First-principles data

ilmenite nickel titanate, at 12 GPa / PBEsol+SOC / largest spin moment on one atom: 1.477 μB / largest orbital moment on one atom, in size: 0.133 μB [measured: NiTiO3 (R-3) at ambient pressure: ordered moment = 2.25 μB (for Ni)]